{"formula": "R-Nb₂O₅", "case": "biaxially strained by +1.5% in the (100) plane", "xc": "AM05", "average volume per atom [Å³/atom]": 14.2, "experiment": "unstrained Nb2O5 (C2/m): volume 14.64 Å³/atom (diffraction)"}
{"formula": "Nb₅PdTaTi", "sg": "Immm, #71", "case": "+2.4% [100] uniaxial strain", "xc": "PBEsol", "average volume per atom [Å³/atom]": 16.9}